| formula | symmetry | system | theory | remark | result | experimental value |
|---|---|---|---|---|---|---|
| PbAuLa | P6₃mc, No. 186 | - | DFT (PBEsol) | without LO-TO splitting | highest zone-center phonon 137 cm⁻¹ | - |
| MoMnAs | P4/nmm | - | DFT (PBEsol) | not the ground state | volume 14.9 Å³ per atom | - |
| Sn₂CaTe₃ | Immm, No. 71 | - | DD-RSH-CAM | - | computed smallest direct gap 0.862 eV | - |
| CdMg2ZnS4 | P3m1 | P3m1 order with 30% unlike pairs | DFT (LDA) | doubtful: it includes the strain energy of another functional's geometry | formation energy -1.12 eV per atom | - |
| CuMnS₂ | R3̄m, No. 166 | - | PET-OMat-S (machine-learned potential) | - | bulk modulus 70 GPa | - |
| cadmium(II) sulfate (CdSO₄) | C2/c, No. 15 | - | WC | doubtful: it includes the strain energy of another functional's geometry | formation energy -1.35 eV per atom | CdSO4 (Pmn21): formation enthalpy -927.2 kJ/mol, or -1.6016 eV/atom (298 K) |
| Pd₂ZrLaGe₂ | P3̄m1, No. 164 | - | DFT (r2SCAN) | - | density 8.072 g/cm³; mean distance to the nearest neighbour 2.716 Å; lattice constant a 4.385 Å; lattice constant c 7.268 Å; mean distance from the Pd site to its 7 nearest neighbours 2.732 Å | - |
| Ba2ZrSnO6 | P4/mmm | - | HISS | - | computed band gap 6.12 eV | BaZr0.5Sn0.5O3 (alloy, Pm-3m): band gap 4.2 eV (UV-vis diffuse reflectance at room temperature) |
| C₁₀H₁₀Cl₂HgN₆O₂ | P1̄, No. 2 | under 6 GPa | vdW-DF-cx | - | volume 8.8 Å³ per atom | C10H10Cl2HgN6O2 (P-1) at ambient pressure: volume 11.54 Å³/atom (298 K, diffraction) |
| ZrFe₂PbO₆ | R32, No. 155 | - | SevenNet-0 (machine-learned potential) | - | lowest optical phonon at the zone centre (negative if imaginary) -239.4 cm⁻¹ | - |
| In₂B₂P₃As | P3m1, No. 156 | - | OFR2 | doubtful | density of states within about 0.2 eV of the Fermi level 0.323 states/eV per atom | - |
| defect pyrochlore lead metastannate | - | - | DFT (r2SCAN) | - | density of states within about 0.4 eV of the Fermi level 0.652 states/eV per atom | - |
| MgHg3Se3Te | P3m1 | +3% biaxial strain in the (11-20) plane | HSE12 | - | computed band gap 0.00 eV | - |
| strontium diiodide (SrI₂) | R3̄m, No. 166 | - | r2SCAN+D3(BJ) | - | elastic constant C33 14.16 GPa; elastic constant C44 4.54 GPa; Poisson's ratio (Hill average) 0.283 | - |
| SbSe | Imm2, No. 44 | -4.5% biaxial strain in (010), no Poisson relaxation | HSE06+D3(BJ) | - | computed band gap 0.00 eV | - |
| ferroelectric LN | R3c, No. 161 | - | MACE-MPA-0 (machine-learned potential) | - | volume 11.2 Å³ per atom | volume 10.61 Å³/atom (293 K, diffraction) |
| Ni2Ge2TeSe | P21 | on the lattice of Pt2Ge2TeSe | DFT (r2SCAN) | - | density of states within about 0.4 eV of the Fermi level 0.382 states/eV per atom | - |
| NiIr₂ | Pnma, No. 62 | - | DFT (PBEsol) | - | density of states within about 0.4 eV of the Fermi level 1.357 states/eV per atom | - |
| IrRhSrGe₂ | I4̄m2, No. 119 | - | vdW-DF-cx | without LO-TO splitting | highest zone-center phonon 265 cm⁻¹ | - |
| CoW₅ | Cmmm, No. 65 | -0.75% axial strain in the [100] direction | DFT (PBEsol) | - | magnetic moment 0.26 μB per atom | - |
| Si₄H₈N₂S₂ | C2/c, No. 15 | -3% biaxial strain in (100), no Poisson relaxation | r2SCAN+rVV10 | - | energy relative to the unstrained cell 1.944 meV/atom; mean in-plane stress, positive in tension -0.851 GPa | - |
| WMoV₉ | Cm, No. 8 | under 1.5 GPa | DFT (r2SCAN) | - | longest distance from W to its first shell of neighbours 3.055 Å; change in volume -0.695 % | - |
| SnCa₂GeO₆ | I4/m, No. 87 | - | rigid-ion Morse (force field) | without LO-TO splitting | highest zone-center phonon 926 cm⁻¹ | - |
| GaZnRu₂ | I4/mmm, No. 139 | lattice parameters set to Fe₂ZnGa values | DFT (PBEsol) | - | mean distance to the nearest neighbour 2.504 Å; mean distance from the Ru site to its 12 nearest neighbours 2.596 Å | - |
| ReRb₃O₄ | Imm2, No. 44 | -1.2% axial strain in the [001] direction | HSE06+BSE | - | binding energy of the lowest direct exciton 2.529 eV; energy of the lowest bright exciton 2.433 eV | - |
| ZnBeSeTe | Pmm2, No. 25 | ε_biax = -3% in the (010) plane | MACE-MPA-0 (machine-learned potential) | - | volume 22.3 Å³ per atom | - |
| Ba2SrScO6 | Fm-3m | at 4 GPa | OFR2 | - | density of states within about 0.2 eV of the Fermi level 1.450 states/eV per atom | - |
| BiFeLaBaO₆ | Cm, No. 8 | - | PBEsol+DMFT | - | largest lasting moment of a d shell in the paramagnet 4.388 μB; largest instantaneous moment of a d shell 4.463 μB | - |
| WMoGe₄ | Cmmm, No. 65 | - | DFT (r2SCAN) | - | density of states within about 0.2 eV of the Fermi level 0.179 states/eV per atom | - |
| Pt₃NbS₈ | P3̄m1, No. 164 | +3.6% biaxial strain in (0001), no Poisson relaxation | r2SCAN+rVV10 | - | computed band gap 0.00 eV | - |
| Ti₂Si₅C₇ | R3m, No. 160 | ε_biax = -2.25% in the (0001) plane | MACE-MPA-0 (machine-learned potential) | - | volume 11.0 Å³ per atom | - |
| thiourea (CH4N2S) phase VI | Pnma | at 3 GPa | r2SCAN+D3(BJ)-ATM | - | volume 9.1 Å³ per atom | - |